DFT results

BST 50/50 in Fm-3m was studied in rigid-ion Morse (force field), where its atomic volume equals 12.5 A^3/atom. PbSrHfNbO6 in F-43m (-0.5% biaxial strain parallel to (001)) was studied in PW91, where its DOS within ~0.2 eV of EF equals 0.327 states/eV per atom. Cd2Zn4S3Te3 in Cm (biaxially strained by +3% in the (001) plane, cell otherwise fixed) was studied in r2SCAN+D3(BJ)-ATM, where its me* equals 0.13 m_e. MgZnO2 in R3m (biaxially strained by +2.4% in the (0001) plane, cell otherwise fixed) was studied in PBEsol, where its ε(0) equals 8.5. cubic perovskite CaMoO3 in Pm-3m was studied in r2SCAN (remark: without LO-TO splitting), where its maximum zone-center phonon frequency (no LO-TO splitting) equals 682 cm^-1. Pd3Mg3Al2 in Pmm2 was studied in PBE, where its density equals 5.617 g/cm³, its nearest-neighbor distance averaged over all atoms equals 2.742 angstrom, its unit-cell parameter a equals 4.323 angstrom, its cell parameter along the b axis equals 5.936 angstrom, its unit cell dimension c equals 5.139 angstrom and its mean Mg-site bond distance (CN = 12) equals 2.872 angstrom. Within LDA, Pb2CGe in P3m1 is found to have a formation energy from the elements of 1.09 eV per atom. TiVCo2Si2 in Pmn21 (+1.5% biaxial strain in the (001) plane) was studied in PBE, where its longest V bond length in the first coordination shell equals 2.897 angstrom and its ε⊥ (normal to the (001) plane) equals -1.121 %. Ta3Al in Pm-3n was studied in EAM (force field), where its atomic volume equals 18.7 A^3/atom. Within PET-MAD-S 1.6 (machine-learned potential), a freestanding sheet of GeScSbTe4 is found to have a formation energy from the elements of -0.54 eV per atom. Within PBEsol, indium mononitride in P-6m2 is found to have an atomic volume of 13.0 A^3/atom. In the lab, InN (P63mc) shows a volume of 15.39 Å³/atom (diffraction). Fe4Co in Fmmm (strained +6.75% in shear between [100] and [010]) was studied in RPBE, where its net magnetization equals 2.25 μ_B/atom. Within LAK, bismuth scandium oxide in R3c is found to have a computed energy band gap of 3.65 eV. CaMgS2 in P4/mmm was studied in PET-MAD-S 1.6 (machine-learned potential), where its Voigt–Reuss–Hill shear modulus equals 46.23 GPa, its VRH Young's modulus equals 112.9 GPa, its C11 equals 128.1 GPa, its C12 equals 43.34 GPa, its C13 equals 30.62 GPa and its C33 equals 141.9 GPa. Zr4SeTe7 in P3m1 was studied in rev-vdW-DF2, where its density equals 6.204 g/cm³, its nearest-neighbor distance averaged over all atoms equals 2.885 angstrom, its unit-cell parameter a equals 3.879 angstrom, its unit cell dimension c equals 27.47 angstrom and its mean Zr-site bond distance (CN = 6) equals 2.896 angstrom. face-centered cubic titanium was studied in PBEsol, where its bulk elastic modulus equals 114 GPa. Experiment gives Ti (phase not stated) a bulk modulus of 109.5 GPa (80 K). Within HSE06@PBE, ZrPtS4 in P2/m (+1.5% biaxial strain in the (100) plane) is found to have a computed energy band gap of 1.31 eV. Pt2Pb7Sn in Cm (-1% biaxial strain in the (001) plane) was studied in PBEsol, where its unit-cell parameter a equals 9.314 angstrom, its cell parameter along the b axis equals 9.298 angstrom, its unit cell dimension c equals 6.035 angstrom, its density equals 12.45 g/cm³, its nearest-neighbor distance averaged over all atoms equals 2.851 angstrom and its distance from platinum to the closest atom in its first coordination shell equals 2.738 angstrom. A freestanding sheet of Bi4Sb2Te9 (biaxial in-plane strain ε = +1%) was studied in PBEsol, where its strain energy Es equals 1.424 meV atom⁻¹ and its average in-plane stress σ2D (+ tensile, − compressive) equals 0.700 N/m. Within PBEsol, GeSi7 in P-43m is found to have a density of 2.734 g/cm³, a nearest-neighbor distance averaged over all atoms of 2.364 angstrom, a unit-cell parameter a of 5.469 angstrom and a minimum distance from Si to any other atom of 2.359 angstrom. Within RPBE, B2 AlRu in Pm-3m is found to have a formation energy from the elements of -0.63 eV per atom. As measured, it has a formation enthalpy of -109 kJ/mol (calorimetry). Within WC, AgAl3 in P4/mmm (cell parameters taken from CuAl3) is found to have a DOS within ~0.2 eV of EF of 0.310 states/eV per atom and an average vF of 10.86 10⁵ m/s. Within WC, L21 Ni2MnIn is found to have an atomic volume of 13.3 A^3/atom. As measured, Ni2MnIn (Fm-3m) has a volume of 13.96 Å³/atom (diffraction). Ga2AsSb in R3m (uniaxial strain ∥ [0001]: +1.5%) was studied in r2SCAN, where its atomic volume equals 26.0 A^3/atom. VSiC2 in P63mc was studied in SevenNet-l3i5 (machine-learned potential), where its C44 equals 44.22 GPa, its ν (Hill average) equals 0.372, its longitudinal wave speed cL in a polycrystal equals 9.023 km s⁻¹, its transverse sound velocity vt of the polycrystalline aggregate equals 4.076 km s⁻¹ and its Debye temperature from elastic constants equals 618.5 K. WMoS4 in Cc (on the lattice of WMoSe4) was studied in PBE, where its computed minimum direct band gap equals 0.936 eV. In experiments on unstrained WMoS4 (alloy, P63/mmc), the smallest direct gap is 1.85 eV (photoluminescence). Within MACE-MPA-0 (machine-learned potential), zinc silicon nitride in P3m1 (remark: without LO-TO splitting) is found to have a maximum zone-center phonon frequency (no LO-TO splitting) of 963 cm^-1. Pd4Al3Ge in R3 was studied in r2SCAN, where its formation energy from the elements equals -0.79 eV per atom. Within PBE, AgGaSeTe in Cc (+1.2% biaxial strain parallel to (001)) (remark: doubtful: the gap is so narrow that the bands may be inverted) is found to have a direction-averaged hole mass mh (harmonic mean) of 0.093 m_e. SrMnOTe in Cmcm was studied in PBE, where its DOS within ~0.2 eV of EF equals 0.293 states/eV per atom, its DOS spin polarization near EF equals -14.31 % and its largest local magnetic moment (spin contribution) equals 3.842 μ_B. Within HSE06, SrPbZr2O6 in Pmm2 is found to have a computed minimum direct band gap of 4.829 eV. Within GW (G₀W₀@PBE), Ba2AlTaO6 in P4/mmm is found to have a computed minimum direct band gap of 2.884 eV.